Computed values

compound  space group  functional  remark  formation energy [eV/atom]  observed
Zn-Sn compound Zn$_{7}$Sn  No. 225  HSE06  doubtful: it includes the strain energy of another functional's geometry  0.1  -
KAg2SbCl6  R3  WC  -  -1.0  -
TiNbRh6Pb4  Cmmm  r²SCAN+SOC  doubtful: it includes the strain energy of another functional's geometry  -0.2  -
NbS2  P63/mmc  r²SCAN+rVV10  doubtful: it includes the strain energy of another functional's geometry  -1.3  NbS2 (phase not stated): formation enthalpy = -356 kJ/mol (298.15 K)
ordered GaTe$_{0.5}$Se$_{0.5}$  No. 187  LDA  -  -0.4  -
Sc$_{2}$MoS (scandium molybdenum sulfide)  No. 166  r2SCAN  -  -0.8  -
In$_{2}$GeTe$_{4}$  No. 119  PBEsol  -  -0.1  -
full-Heusler Co$_{2}$FeSi  -  RPA@PBEsol  doubtful: it includes the strain energy of another functional's geometry  -0.3  formation enthalpy = -154 kJ/mol (powder, 298 K, high-temperature direct synthesis calorimetry)